* monoclinic In<sub>2</sub>Ge<sub>2</sub>O<sub>7</sub>, cobalt-for-germanium substitution (Co<sub>Ge</sub>), 1 in 8: HISS computed widest gap near the Fermi level 3.832 eV, computed gap between filled and empty levels 3.832 eV, net spin moment of the cell 5 μB, largest spin moment on one atom 3.295 μB [expt.: undoped In2Ge2O7 (C2/m): band gap 4.43 eV]
* NaNbO3 [R3c]: hybrid DFT (HSE06) computed widest gap near the Fermi level 4.297 eV, computed gap between filled and empty levels 4.297 eV [expt.: NaNbO3 (Pbcm): band gap 3.78 eV (295 K, spectroscopic ellipsometry)]